First-principles data

greenockite (CdS), pressure: 3 GPa by PET-OMAD-S (machine-learned potential) → average volume per atom 24 Å3/atom; vs observed: CdS (P63mc) at ambient pressure: volume 25.12 Å³/atom (diffraction)
PbHg2 in P6/mmm by LDA → average volume per atom 24 Å3/atom
chalcopyrite CuGaSe2 by PET-OMAD-S (machine-learned potential) → GH 27.46 GPa, E_Hill 72.47 GPa, second-order elastic constant C11 88.80 GPa, second-order elastic constant C12 56.16 GPa, second-order elastic constant C13 55.91 GPa, second-order elastic constant C33 88.37 GPa
rutile SnO2 in P42/mnm, pressure: 6 GPa by LDA → conduction-band effective mass 0.21 m_0; vs observed: SnO2 (P42/mnm) at ambient pressure: electron mass 0.3 m_e (density-of-states)
laurite (RuS2) by PBEsol → computed Eg (direct) 0.748 eV; vs observed: smallest direct gap 1.85 eV
ε-ZrH2 by PET-MAD-S 1.6 (machine-learned potential) (remark: doubtful: it relaxed to a cell whose proportions differ from the given one's by over 8%) → GH 29.07 GPa, E_Hill 79.17 GPa, second-order elastic constant C11 150.4 GPa, second-order elastic constant C12 45.94 GPa, second-order elastic constant C13 87.42 GPa, second-order elastic constant C33 115.2 GPa
zinc-blende InP in F-43m, +1% uniaxial strain along [111] by LAK → average volume per atom 27 Å3/atom; vs observed: unstrained InP (F-43m): volume 25.27 Å³/atom (diffraction)
rock-salt SnAs, uniaxial strain ε = +2% along [001] by PBEsol+SOC → DOS within ~0.2 eV of EF 0.318 states/eV per atom, average Fermi velocity 14.59 10⁵ m/s
TiNbC2 in P4/mmm by PET-MAD-S 1.6 (machine-learned potential) → ΔEf -0.9 eV atom⁻¹
D022 TaAl3, -1.2% (110) biaxial strain by EAM (force field) → strain energy Es 3.213 meV atom⁻¹, direction-averaged in-plane stress σip (positive for tension) -2.585 GPa
L11 PtCu in R-3m by PBEsol → lowest q = 0 optical phonon frequency ν_opt (minus sign if imaginary) 114.4 1/cm, 300 K lattice-scattering resistivity in the basal plane 2.718 μΩ·cm, phonon resistivity ρph parallel to c at T = 300 K 4.782 μΩ·cm, electron-phonon coupling parameter 0.144, electronic mean free path at T = 300 K 28.32 nm
B1 CaTe by SCAN → average volume per atom 32 Å3/atom; vs observed: volume 31.93 Å³/atom (diffraction)
AlB2-type LuB2 by PBEsol → average volume per atom 11 Å3/atom; vs observed: volume 11.26 Å³/atom (diffraction)
cubic ReO3, uniaxial strain ε = -2.25% along [110] by r²SCAN (remark: without LO-TO splitting) → highest optical phonon frequency at Γ 747 1/cm
NbTaMo in I4mm, at the lattice parameters of NbWMo by RPBE → DOS within ~0.2 eV of EF 0.901 states/eV per atom, average Fermi velocity 5.220 10⁵ m/s
Y2InN3 in P-3m1 by PBEsol → average volume per atom 14 Å3/atom
NbWAl6 in Cmmm by PET-OMat-S (machine-learned potential) → GH 89.34 GPa, E_Hill 218.7 GPa, Voigt-Reuss-Hill Poisson ratio ν_VRH 0.224, speed of sound (longitudinal, polycrystalline) 6.556 km s⁻¹, shear sound speed (polycrystalline) 3.909 km s⁻¹, Debye temperature derived from elastic moduli 515.9 K
SrAl4 in I4/mmm by r²SCAN → average volume per atom 22 Å3/atom
α-Ti, pressure: 4.5 GPa by AM05 → DOS within ~0.2 eV of EF 1.023 states/eV per atom
Zn3STe2 in I-4m2 by Stillinger-Weber (force field) → average volume per atom 25 Å3/atom
Zr3ScRu4 in Im-3m by PBEsol → DOS within ~0.4 eV of EF 0.314 states/eV per atom, GH 87.93 GPa, E_Hill 228.7 GPa, highest zone-center phonon frequency of the computed cell 261.8 1/cm, mixing enthalpy with respect to Pm-3m ZrRu and Pm-3m ScRu -50.03 meV atom⁻¹, Voigt-Reuss-Hill Poisson ratio ν_VRH 0.300
ScAlN2 in P-4m2 by mBJ → computed VBM–CBM gap 3.5 eV
ZrSiC2 in R3m by r²SCAN → hole conductivity effective mass (directional harmonic mean) 0.815 m_0
cubic Na2S, +1% (001) biaxial strain by MACE-MPA-0+D3(BJ) (machine-learned potential) → strain energy Es 0.981 meV atom⁻¹, direction-averaged in-plane stress σip (positive for tension) 0.691 GPa
YAlN2 in P3m1, -1.5% (0001) biaxial strain by PBEsol → relative change in the (0001) interplanar spacing 1.595 %
Ga3AlP4 in P-4m2 by PBEsol → GH 51.15 GPa, E_Hill 127.9 GPa, second-order elastic constant C11 162.6 GPa, second-order elastic constant C12 31.67 GPa, second-order elastic constant C13 61.66 GPa
WMoC in P3m1 by PBE → DOS within ~0.2 eV of EF 0.477 states/eV per atom, average Fermi velocity 6.409 10⁵ m/s
gamma TiAl, pressure: 2 GPa by PBEsol → lowest q = 0 optical phonon frequency ν_opt (minus sign if imaginary) 277.9 1/cm, 300 K lattice-scattering resistivity in the basal plane 16.06 μΩ·cm, phonon resistivity ρph parallel to c at T = 300 K 29.82 μΩ·cm, electron-phonon coupling parameter 0.432, electronic mean free path at T = 300 K 5.252 nm; vs observed: TiAl (phase not stated) at ambient pressure: resistivity 48.5 μΩ cm (fused sample)
4H-ZnS in P63mc, started as P63mc by PBEsol → average volume per atom 19 Å3/atom; vs observed: volume 19.81 Å³/atom (4-layer polytype, diffraction)
RuIrAgMo in P3m1 by PBE → ΔEf 0.2 eV atom⁻¹
ZrVB2 in P4/mmm by SevenNet-l3i5 (machine-learned potential) → average volume per atom 13 Å3/atom
ScCuS2 in P3m1 by PET-OMAD-S (machine-learned potential) → bulk modulus B 92 GPa